Computed values

At the DFT (PBE) level, Sn2CuAu (Pmma) shows a formation energy of -0.09 eV per atom.

According to PET-OMat-S (machine-learned potential), Cu2Ni4PtCo (P3m1) (1 + 1 superlattice) has an elastic constant C44 of 52.97 GPa, a Poisson's ratio (Hill average) of 0.329, a longitudinal speed of sound in a polycrystal of 5.160 km/s, a transverse speed of sound in a polycrystal of 2.607 km/s and an elastic Debye temperature of 381.3 K.

At the DFT-LDA level, Ti2NbVCr2N6 (P3m1) (1 + 1 superlattice) shows a density of states within about 0.4 eV of the Fermi level of 0.644 states/eV per atom, a spin polarisation near the Fermi level of 17.33 % and a largest spin moment on one atom of 1.918 μB.

At the DFT (PBE) level, PbGeSn2S2Se2 (P4/mmm) (2 + 2 superlattice) shows a formation energy of -0.35 eV per atom.

According to rev-vdW-DF2, a sheet of Cr2Se2Te (two layers, turned 180°, Te over Cr) has a lattice constant a of 3.663 Å, a mean distance to the nearest neighbour of 2.581 Å, a height between the outermost atoms of 15.43 Å and a spacing of the two layers' centres of 9.319 Å.

According to hybrid DFT (HSE06), a sheet of Sb2Se2Te (two layers, turned 180°, Se over Te) has a calculated smallest direct gap of 0.954 eV.

According to LAK, GaAlSb2 (R3m) has a calculated band gap of 0.73 eV.

According to DFT (PBE), Mo2CrVN4 (P-3m1) (1 + 1 superlattice) (remark: doubtful) has a volume of 9.3 Å³ per atom.

At the HSE03 level, a 2D sheet of SnSiCS (two layers, parallel, Sn over S) (remark: doubtful: the gap is so narrow that the bands may be crossed or inverted) shows a calculated band gap of 0.08 eV.

At the DFT (PBEsol) level, cubic barium metastannate shows a formation energy of -2.31 eV per atom.

At the DFT (PBEsol) level, iron monoboride (Pnma) shows a lattice constant a of 5.318 Å, a lattice constant b of 2.939 Å, a lattice constant c of 3.958 Å, a density of 7.156 g/cm³, a mean distance to the nearest neighbour of 1.955 Å and a mean distance from Fe to its 7 nearest neighbours of 2.120 Å. In experiments on it, a = 5.502, b = 2.948, c = 4.06 Å (300 K, diffraction, on the paper's own axes) and the density is 6.75 g/cm³.

According to PET-OMat-S (machine-learned potential), ideal β-cristobalite silicon(IV) oxide has a volume of 17.3 Å³ per atom. When SiO2 (Fd-3m) is measured, the volume is 15.04 Å³/atom (diffraction).

At the EAM (force field) level, Cu2NiCoTi4 (P2_1/m) (2 + 2 superlattice) shows a shear modulus (Hill average) of 35.80 GPa, a Young's modulus (Hill average) of 97.34 GPa, a Poisson's ratio (Hill average) of 0.359, a longitudinal speed of sound in a polycrystal of 5.118 km/s, a transverse speed of sound in a polycrystal of 2.397 km/s and an elastic Debye temperature of 329.2 K.

At the revTPSS level, ordered HfSn0.5Si0.5O4 (I-4m2) (remark: doubtful: it includes the strain energy of another functional's geometry) shows a formation energy of -2.75 eV per atom.

At the hybrid DFT (HSE06) level, MnSTe (P2/m) shows a magnetic moment of 1.06 μB per atom.

At the SevenNet-l3i5 (machine-learned potential) level, ordered NiSi0.75Ge0.25 (Pm) shows a bulk modulus of 173 GPa.

At the DFT-LDA level, a 2D sheet of molybdenum(IV) selenide (two layers, parallel, Se over a hollow) (remark: doubtful) shows an electron affinity of 4.14 eV.

At the DFT (PBE) level, Li2NbBiO6 (R32) (2 + 2 superlattice) shows a volume of 11.6 Å³ per atom.

According to DFT (PBE), LaSiGe (P2/c) (2 + 2 superlattice) has a mean distance from Si to its 3 nearest neighbours of 2.421 Å and a mean distance from Ge to its 3 nearest neighbours of 2.536 Å.

According to DFT (PBEsol), a 2D sheet of cobaltous chloride (two layers, parallel, Cl over Cl) has a largest spin moment on one atom of 2.442 μB.

According to PBE+rVV10L+U, Sb2FeGaO6 (R3) (remark: not the ground state) has a magnetic moment of 0.50 μB per atom.

According to DFT-LDA, a 2D sheet of titanium(IV) selenide (two layers, parallel, Se over Se) has a density of states within about 0.2 eV of the Fermi level of 0.310 states/eV per atom.

At the TPSS level, FeCoSb2PS (Pm) (1 + 1 superlattice) shows a calculated band gap of 0.00 eV.

At the DFT (PBEsol) level, Fe2NiB3 (Cmcm) (remark: doubtful: the average over energy may be far from the value at the Fermi level itself, and can even change the other way) shows a density of states within about 0.4 eV of the Fermi level of 0.574 states/eV per atom and a spin polarisation near the Fermi level of -23.62 %.

At the HSE06@PBE level, a 2D sheet of indium(II) sulfide (two layers, parallel, S over In) shows an ionization energy of 6.54 eV.

At the DFT-LDA level, In2CuAgSe2S2 (C2) (1 + 1 superlattice) shows a volume of 23.0 Å³ per atom.

At the DFT (PBEsol) level, anti-K2NiF4-type Ca4P2O shows a lattice constant a of 4.458 Å, a lattice constant c of 14.92 Å, a density of 2.669 g/cm³, a mean distance to the nearest neighbour of 2.507 Å and a mean distance from P to its 9 nearest neighbours of 3.078 Å. When Ca4P2O (I4/mmm) is measured, a = 4.497 Å.

According to Stillinger-Weber (force field), Zn3Hg2CdS6 (Cm) has a bulk modulus of 84 GPa.

At the DFT (PBEsol) level, ordered Sn0.25Ge0.75Se0.5S0.5 (Pm) (2 + 2 superlattice) shows a density of 5.272 g/cm³, a mean distance to the nearest neighbour of 2.607 Å, a lattice constant a of 3.992 Å, a lattice constant b of 7.840 Å, a lattice constant c of 11.25 Å and a β of the conventional cell of 91.52 °.

At the PBE+D3(BJ) level, a 2D sheet of NiClBr (two layers, turned 180°, Cl over Br) (remark: doubtful) shows an electron affinity of 4.99 eV.

At the BLYP level, ordered In0.5Ga0.5P0.5As0.5 (Pmm2) (1 + 1 superlattice) shows a bulk modulus of 49 GPa.

At the SevenNet-l3i5 (machine-learned potential) level, ordered Rb2K0.5Na0.5AuO (P4/mmm) (2 + 2 superlattice) shows a formation energy of -0.74 eV per atom.